Within revPBE, a (001)-oriented AlMn2Sb surface in #4 (14.8 Å thick film) (remark: doubtful: it includes the strain energy of another functional's geometry) is found to have a surface energy of 0.75 J/m². Within PET-OMAD-S (machine-learned potential), NbTiC in #156 (remark: doubtful: the cell is unstable against strain in DFT) is found to have an elastic constant C44 of 42.36 GPa. Within r2SCAN meta-GGA, Rb3Cs3Cl3IBr2 in #35 is found to have a calculated smallest direct gap of 5.118 eV. A C-for-N substitution (site 4 of 4) in Hf3Pb3N8 in #44 (1 in every 16 substituted) was studied in r2SCAN meta-GGA (remark: doubtful), where its net spin moment of the cell equals 0.444 μB and its largest spin moment on one atom equals 0.152 μB. ordered GaTe0.5Se0.5 in #156 was studied in MACE-MPA-0+D3(BJ) (machine-learned potential), where its bulk modulus equals 30 GPa. A sheet of C (carbon) was studied in PBE+D3, where its work function equals 4.35 eV. AlB3P4 in #215 was studied in DFT (PBEsol), where its birefringence (extraordinary less ordinary index) equals 0.000. The (010) surface of Ag2GeS3 in Cmc21 (6.9 Å film) was studied in DFT (PBEsol), where its surface energy equals 0.24 J/m². A W-for-Mo substitution (next to 6 Se) in MoSeTe in #187 (1 in every 8 substituted) was studied in SevenNet-l3i5 (machine-learned potential) (remark: doubtful: it includes the strain energy of another functional's geometry), where its substitution energy equals 0.36 eV. Within r2SCAN+D3(BJ), InBi2SbTe6 in #8 is found to have a lattice constant a of 20.84 Å, a lattice constant b of 4.335 Å, a lattice constant c of 7.497 Å, a density of 7.012 g/cm³, a mean distance to the nearest neighbour of 2.998 Å and a β of the conventional cell of 96.89 °. The (110) surface of cubic BAs in F-43m (15.3 Å film) was studied in DFT-LDA, where its calculated band gap equals 0.36 eV. In experiments on BAs (cubic, F-43m), the band gap is 2.1 eV (single crystal, (110) face, approximate, interior of cleaved surface, p-type, possible tip-induced band bending, scanning tunnelling spectroscopy). Ni9PtFe2 in #164 was studied in PET-OMat-S (machine-learned potential), where its volume equals 11.4 Å³ per atom. a (010)-oriented ordered W0.75Mo0.25Si2 surface in #71 (11.8 Å thick film) was studied in DFT (PBE), where its density of states within about 0.2 eV of the Fermi level equals 0.458 states/eV per atom. Within DFT (PBEsol), a (001) slab of chlorargyrite (silver chloride) (5.5 Å thick film) is found to have an ionization potential of 5.82 eV. Experimentally, AgCl (Fm-3m) has an ionisation energy of 6 eV (photoemission threshold). hexagonal close-packed aluminum was studied in DFT (PBE), where its density of states within about 0.4 eV of the Fermi level equals 0.443 states/eV per atom. SnPbBr4 in #12 was studied in HSE06@PBE, where its calculated smallest direct gap equals 2.938 eV. CuLaGe in #194 was studied in DFT (PBEsol), where its formation energy equals -0.67 eV per atom. ordered Ga0.8Al0.2As0.4P0.4Sb0.2 in #8 was studied in DFT (PBEsol), where its mean distance from As to its 4 nearest neighbours equals 2.456 Å and its mean distance from P to its 4 nearest neighbours equals 2.382 Å. ordered Al0.25Ga0.75As in #115 was studied in PET-MAD-S 1.6 (machine-learned potential), where its volume equals 22.9 Å³ per atom. A Mn-for-Sn substitution (next to 2 Ge and 2 Si) in ordered Sn0.1875Si0.1875Ge0.625 in #44 (1 in every 6 substituted) was studied in r2SCAN+rVV10 (remark: doubtful: the moment doesn't fit the electron count, so bands are partly filled on this k-mesh), where its calculated gap between filled and empty levels equals 0.000 eV. A neutral H interstitial in willemite-II Si3N4 in I-43d (28-atom cell, N-rich) was studied in r2SCAN meta-GGA (remark: doubtful: it includes the strain energy of another functional's geometry), where its formation energy equals 3.82 eV. A neutral Li vacancy in NaLiO in P63/mmc (24-atom cell, from the pure elements) was studied in MACE-MPA-0 (machine-learned potential), where its formation energy equals 2.11 eV. Within DFT (PBEsol), YScAl2N4 in Pmmm is found to have a hole mass (harmonic mean over directions) of 0.302 m_e. Within PBE+D3(BJ), a sheet of InGaSe2 in P63mc (3 layers) (remark: doubtful) is found to have an ionization potential of 5.17 eV. a (001)-oriented rock salt tin(II) telluride surface (9.4 Å thick film) was studied in DFT (PBEsol), where its surface energy equals 0.28 J/m². Within r2SCAN meta-GGA, a sheet of GeSc2Te4 is found to have an electron affinity of 4.49 eV. Within PET-OMat-S (machine-learned potential), a neutral P vacancy (next to 1 Al and 3 Ga) in GaAl3P3As in R3m (32-atom cell, from the pure elements) is found to have a formation energy of 3.22 eV. Within DFT (PBE), the (100) surface of Mg5SSe3Te in Imm2 (8.6 Å film) is found to have a mean distance to the nearest neighbour of 2.529 Å, a distance between the film's outermost nuclei of 7.397 Å and a shortest distance between two atoms of 2.410 Å. A (11-20) slab of ZnGeN2 (zinc germanium nitride) in #160 (6.4 Å thick film) was studied in DFT (PBEsol), where its surface energy equals 1.30 J/m². Within optB88-vdW, a neutral Ge vacancy (next to 2 Ge and 2 Si) in Ge5Si in #8 (periodic cell with 30 atoms) (remark: doubtful) is found to have a net spin moment of the cell of 0.366 μB and a largest spin moment on one atom of 0.121 μB. Within DFT (PBEsol), Pt in Fm-3m is found to have a bulk modulus of 291 GPa. As measured, Pt (Fm-3m) has a bulk modulus of 278.3 GPa (fcc). SnCu3 in #194 was studied in r2SCAN meta-GGA, where its volume equals 14.1 Å³ per atom. When SnCu3 (Cmcm) is measured, the volume is 14.29 Å³/atom (293 K, diffraction).